DFT results

When the (100) surface of WTiO4 [Pmn21] (8.5 Å film) is calculated with PBEsol, the work function is 3.47 eV.

When the (001) facet of CoMnLi2As2 [#115] (thickness t = 12.4 Å) is calculated with PBE (remark: doubtful), the work function is 2.93 eV.

We ran PBEsol on the (010) facet of Ti2ZrN3 [#71] (thickness t = 6.5 Å) and found that its work function is 2.72 eV.

We ran LDA on a two-dimensional (2D) nanosheet of NbS2 [#166] (2-layer) and found that its work function is 5.58 eV.

We ran LDA on the (010) facet of NiCoSi2 [#26] (thickness t = 17.5 Å) and found that its work function is 4.21 eV.

We ran PBEsol on the (010) facet of VScGe2Si2 [#38] (thickness t = 5.4 Å) and found that its work function is 4.34 eV.

We ran AM05 on a two-dimensional (2D) nanosheet of Ta2PdS3Se3 (remark: doubtful) and found that its work function is 5.32 eV.

We ran r2SCAN on the (101) surface of Zr2Ni [I4/mcm] (6.0 Å film) and found that its work function is 3.54 eV.

We ran rev-vdW-DF2 on the (100) surface of SnPb2CGe2 [I-4m2] (6.2 Å film) and found that its work function is 3.97 eV.

We ran PBE on the (11-20) facet of CuCoSi4 [#166] (thickness t = 3.9 Å) and found that its work function is 4.52 eV.

We ran PBE on the (111) facet of Pt3V [#221] (thickness t = 4.5 Å) and found that its work function is 5.44 eV.

In experiments on TiSi2 (Fddd), the work function is 4 eV (approximate mid-value of reported values). We ran PBEsol on the (010) facet of C54 TiSi2 [#70] (thickness t = 10.2 Å) and found that its work function is 4.65 eV.

We ran PBEsol+D3(BJ) on the (110) surface of AuAlGa [F-43m] (4.3 Å film) and found that its work function is 4.54 eV.

As measured, CoLiO2 (R-3m) has a work function of 4.36 eV (p-type). We ran PBE on the (11-20) facet of layered CoLiO2 [#166] (thickness t = 7.0 Å) and found that its work function is 4.26 eV.

Experiment gives the (001) surface of Cu (Fm-3m) a work function of 4.59 eV (fcc, single crystal, (001) face). We ran PW91 on the (001) facet of Cu (thickness t = 8.9 Å) and found that its work function is 4.33 eV.

We ran PBEsol on a two-dimensional (2D) nanosheet of Sn2Ge2S4Te3Se (remark: doubtful) and found that its work function is 5.38 eV.

When a sheet of GeBiSbSe4 [R3m] (1 layer) is calculated with rev-vdW-DF2 (remark: doubtful), the work function is 5.85 eV.

We ran LDA on the (11-20) facet of CSi2 [#156] (thickness t = 8.0 Å) and found that its work function is 4.77 eV.

When the (010) facet of NbFeO4 [#65] (thickness t = 6.7 Å) is calculated with PBEsol (remark: not the ground state), the work function is 6.15 eV.

We ran r²SCAN+rVV10+SOC on the (001) facet of orthorhombic PdSi (thickness t = 15.2 Å) and found that its work function is 4.77 eV.

Measurements on TiTe2 (1T-CdI2 type, P-3m1) find a work function of 5.5 eV ((001) face, very-low-energy electron diffraction). When a two-dimensional (2D) nanosheet of CdI2-type TiTe2 (1L) is calculated with PBE+D3(BJ), the work function is 4.77 eV.

We ran RPBE on the (100) facet of Pd2LaAs2 [#139] (thickness t = 6.4 Å) and found that its work function is 3.68 eV.

When the (010) facet of PtIrSi2 [#11] (thickness t = 7.2 Å) is calculated with PW91, the work function is 4.88 eV.

When the (010) surface of IrBi2 [P21/c] (3.4 Å film) is calculated with PBEsol, the work function is 4.36 eV.